DFT results

[PBEsol] InAl5N6 [Cm], neutral N-site vacancy (site 5 of 6), 24-atom cell: calculated largest eigenvalue gap in the neighborhood of the Fermi level = 2.194 eV, calculated energy of the lowest unoccupied state relative to the highest occupied state = 0.000 eV
[HSE06] Hf2ZrSe6 [P-3m1]: calculated largest eigenvalue gap in the neighborhood of the Fermi level = 0.764 eV, calculated energy of the lowest unoccupied state relative to the highest occupied state = 0.764 eV
[HSEsol] ordered Sr0.5Ca0.5TiO3 [I-42m], Bi replacing Ca, 1 in 4 (remark: doubtful: the cells may be in different spin or electronic states, so their differences needn't come from the stated change): calculated largest eigenvalue gap in the neighborhood of the Fermi level = 3.483 eV
[PBEsol] Hf3ZrO8 [P-4m2]: calculated largest eigenvalue gap in the neighborhood of the Fermi level = 4.332 eV, calculated energy of the lowest unoccupied state relative to the highest occupied state = 4.332 eV
[r2SCAN] ordered Zn0.75Cd0.25Te0.5Se0.5 [Cmm2]: calculated largest eigenvalue gap in the neighborhood of the Fermi level = 1.228 eV, calculated energy of the lowest unoccupied state relative to the highest occupied state = 1.228 eV
[PBE0] In5AlSb6 [Pmm2], neutral O in an interstitial position, 24-atom cell: calculated largest eigenvalue gap in the neighborhood of the Fermi level = 1.468 eV, calculated energy of the lowest unoccupied state relative to the highest occupied state = 1.468 eV
[GLLB-SC] CsZnBP2O8 [P-1], As replacing P (site 2 of 2), 1 in 4: calculated largest eigenvalue gap in the neighborhood of the Fermi level = 7.698 eV, calculated energy of the lowest unoccupied state relative to the highest occupied state = 7.698 eV
[rev-vdW-DF2] ordered Ge1.5Si1.5N4 [Pm]: calculated largest eigenvalue gap in the neighborhood of the Fermi level = 3.168 eV, calculated energy of the lowest unoccupied state relative to the highest occupied state = 3.168 eV
[PBE0] Ge2Si [P3m1], neutral Ge antisite on the Si site (site 4 of 4), 48-atom cell: calculated largest eigenvalue gap in the neighborhood of the Fermi level = 1.460 eV, calculated energy of the lowest unoccupied state relative to the highest occupied state = 1.460 eV
[HSE06@PBE] ordered In0.25Ga0.75S [P3m1]: calculated largest eigenvalue gap in the neighborhood of the Fermi level = 2.022 eV, calculated energy of the lowest unoccupied state relative to the highest occupied state = 2.022 eV
[PBE] Sr2H3I [P-3m1], S substituting for I, 1 in 4 (remark: doubtful: the moment doesn't fit the electron count, so bands are partly filled on this k-mesh): calculated largest eigenvalue gap in the neighborhood of the Fermi level = 2.064 eV, calculated energy of the lowest unoccupied state relative to the highest occupied state = 0.000 eV
[PBE] GaAl3P3As [Cm], Mg substituting for Ga, under -1% of biaxial strain in the (001) plane (on the ordered crystal's own axes), 1 in 4: calculated largest eigenvalue gap in the neighborhood of the Fermi level = 1.331 eV, calculated energy of the lowest unoccupied state relative to the highest occupied state = 0.000 eV
[LDA] ordered Mo0.5W0.5Se2 [P-3m1], neutral W antisite on the Mo site, 36-atom cell: calculated largest eigenvalue gap in the neighborhood of the Fermi level = 0.858 eV, calculated energy of the lowest unoccupied state relative to the highest occupied state = 0.858 eV [measured: Mo0.5W0.5Se2 (monolayer, P63/mmc): optical gap 1.65 eV (monolayer, 12 K, photoluminescence)]
[PBE0@PBE] LiSbSe2, S replacing Se (6-fold site) in a sheet, 1 in 16: calculated largest eigenvalue gap in the neighborhood of the Fermi level = 0.549 eV, calculated energy of the lowest unoccupied state relative to the highest occupied state = 0.549 eV
[HSE06] ordered GaP0.2As0.8 [Cm]: calculated largest eigenvalue gap in the neighborhood of the Fermi level = 1.252 eV, calculated energy of the lowest unoccupied state relative to the highest occupied state = 1.252 eV [measured: GaP0.2As0.8 (alloy, F-43m): band gap 1.62 eV (300 K)]
[PBE0@PBE] ordered MoSe1.25Te0.75 [P3m1]: calculated largest eigenvalue gap in the neighborhood of the Fermi level = 1.490 eV, calculated energy of the lowest unoccupied state relative to the highest occupied state = 1.490 eV
[rev-vdW-DF2] ordered W0.75Mo0.25S2 [Pmm2], neutral S-site vacancy (site 4 of 4), 24-atom cell: calculated largest eigenvalue gap in the neighborhood of the Fermi level = 0.420 eV, calculated energy of the lowest unoccupied state relative to the highest occupied state = 0.420 eV [measured: W0.75Mo0.25S2 (alloy, P63/mmc): band gap 2.27 eV (1 layer, 300 K, scanning tunnelling spectroscopy)]
[r2SCAN] Ba2PbTiO6 [Fm-3m], neutral Pb-on-Ba antisite, 30-atom cell: calculated largest eigenvalue gap in the neighborhood of the Fermi level = 1.546 eV, calculated energy of the lowest unoccupied state relative to the highest occupied state = 1.546 eV
[PBEsol] delafossite CuRhO2 [R-3m], Pd substituting for Rh, 1 in 7 (remark: doubtful: the moment doesn't fit the electron count, so bands are partly filled on this k-mesh): calculated largest eigenvalue gap in the neighborhood of the Fermi level = 0.276 eV, calculated energy of the lowest unoccupied state relative to the highest occupied state = 0.000 eV [measured: CuRhO2 (R-3m): optical gap 1.9 eV (roughly, at an unstated temperature, by diffuse reflectance, on a powder)]
[r2SCAN] Zn3InGaO6 [R3m], neutral O-site vacancy (site 2 of 6), 33-atom cell: calculated largest eigenvalue gap in the neighborhood of the Fermi level = 0.742 eV, calculated energy of the lowest unoccupied state relative to the highest occupied state = 0.742 eV [measured: Zn3InGaO6 (amorphous): optical gap 2.95 eV (298 K, nominal target composition, film Zn content differs, Tauc plot)]
[PBE0@PBE] MoSeS [P-3m1]: calculated largest eigenvalue gap in the neighborhood of the Fermi level = 1.734 eV, calculated energy of the lowest unoccupied state relative to the highest occupied state = 1.734 eV [measured: MoSeS (P3m1): band gap 1.96 eV (film, 1 layer, 13 K, scanning tunnelling spectroscopy)]
[PBEsol] InAl2As2P [P3m1]: calculated largest eigenvalue gap in the neighborhood of the Fermi level = 1.376 eV, calculated energy of the lowest unoccupied state relative to the highest occupied state = 1.376 eV
[PBE+U] LiNbO3-type ZnSnO3 [R3c], Sb substituting for Sn, 1 in 8: calculated largest eigenvalue gap in the neighborhood of the Fermi level = 1.531 eV, calculated energy of the lowest unoccupied state relative to the highest occupied state = 0.000 eV [measured: undoped ZnSnO3 (R3c): band gap 3.4 eV]
[HSE06] tetragonal Sr2MgWO6: calculated largest eigenvalue gap in the neighborhood of the Fermi level = 4.488 eV, calculated energy of the lowest unoccupied state relative to the highest occupied state = 4.488 eV [measured: optical gap 3.6 eV (at room temperature, from the onset of optical absorption)]
[LDA] Sn2Si3GeN8 [Pm]: calculated largest eigenvalue gap in the neighborhood of the Fermi level = 2.001 eV, calculated energy of the lowest unoccupied state relative to the highest occupied state = 2.001 eV
[HSE06@PBE] In3Al5GaN9 [P31m], middle pair: calculated largest eigenvalue gap in the neighborhood of the Fermi level = 1.601 eV, calculated energy of the lowest unoccupied state relative to the highest occupied state = 1.601 eV
[HSE06@PBE] ordered ZnS0.5Se0.5 [P-4m2], neutral Se antisite on the S site, 32-atom cell: calculated largest eigenvalue gap in the neighborhood of the Fermi level = 2.666 eV, calculated energy of the lowest unoccupied state relative to the highest occupied state = 2.666 eV
[LDA] normal spinel MnGa2O4: calculated largest eigenvalue gap in the neighborhood of the Fermi level = 0.720 eV, calculated energy of the lowest unoccupied state relative to the highest occupied state = 0.720 eV
[LDA] ordered Mg0.4Zn0.6O [Imm2], neutral Mg antisite on the Zn site (site 2 of 2), 30-atom cell: calculated largest eigenvalue gap in the neighborhood of the Fermi level = 1.786 eV, calculated energy of the lowest unoccupied state relative to the highest occupied state = 1.786 eV [measured: Mg0.4Zn0.6O (alloy, wurtzite, P63mc): optical gap 4.35 eV (film, 298 K, approximate, excitonic absorption edge, barrier layers, optical transmittance)]
[PBEsol] Bi2InSbTe6, freestanding sheet: calculated largest eigenvalue gap in the neighborhood of the Fermi level = 0.314 eV, calculated energy of the lowest unoccupied state relative to the highest occupied state = 0.314 eV
[HSE06@PBE] ordered In1.5Al0.5O3 [R3]: calculated largest eigenvalue gap in the neighborhood of the Fermi level = 3.316 eV, calculated energy of the lowest unoccupied state relative to the highest occupied state = 3.316 eV
[PBEsol] ordered ZnSe0.5S0.25Te0.25 [Pm]: calculated largest eigenvalue gap in the neighborhood of the Fermi level = 0.735 eV, calculated energy of the lowest unoccupied state relative to the highest occupied state = 0.735 eV